compound & symmetry & system & functional & remark & result & experiment \\
\hline
hexagonal Ni3Sn & - & - & DFT-PBEsol & - & electron-phonon resistivity at 300 K 11 μΩ cm & resistivity 6.5 μΩ cm (single crystal, 300 K, resistivity with current along c) \\
Hf2ZrTiSe8 & C2/m & - & DFT (r2SCAN) & - & theoretical energy gap 0.3 eV & - \\
Hf2AlSi2 & C2/m & - & hybrid DFT (HSE06) & - & theoretical energy gap 0.0 eV & - \\
Ag2CuSbS4 & I-4 & - & TASK & - & electron effective mass 0.14 m_0 & - \\
BaHfBi2 & R-3m & ε_biax = -1% in the (0001) plane & DFT-PBEsol & without LO-TO splitting & top zone-centre optical mode 127 cm-1 & - \\
FeSc3N & Pm-3m & - & PET-OMat-S (machine-learned potential) & - & v_L (polycrystal) 6.559 km s⁻¹; transverse acoustic velocity v_T in polycrystalline form 3.852 km s⁻¹; elastic-constant Debye temperature T_D 496.2 K & - \\
MgSbO3 & R-3 & - & DFT (r2SCAN) & - & E_f -2.0 eV/atom & - \\
InGa2B2Bi5 & R3m & - & HSE12s & - & volume 28 Å³ per atom & - \\
Ti5Pd & Cmmm & +2% uniaxial strain along [100] & MEAM (force field) & without LO-TO splitting & top zone-centre optical mode 381 cm-1 & - \\
hexagonal YSi2 & - & - & PBEsol+U & - & volume 19 Å³ per atom & volume 17.53 Å³/atom (diffraction) \\
MoIr5 & Cmmm & - & hybrid DFT (HSE06) & - & theoretical energy gap 0.0 eV & - \\
NaInS2 & I-42d & - & TM & doubtful: it relaxed to a cell whose proportions differ from the given one's by over 8% & volume 25 Å³ per atom & NaInS2 (R-3m): volume 20.76 Å³/atom (diffraction) \\
AlBiTe2 & C2/c & - & hybrid DFT (HSE06) & - & theoretical energy gap 0.0 eV & - \\
Be3Zn5S8 & P3m1 & - & PBEsol+D3 & doubtful: it includes the strain energy of another functional's geometry & E_f -0.9 eV/atom & - \\
TaTiGe2Si2 & C2 & - & DFT (r2SCAN) & - & average Ta-site bond length (10 nearest neighbors) 2.744 Å & - \\
BaCaSb2N2 & P-4m2 & - & DFT-PBEsol & - & volume 21 Å³ per atom & - \\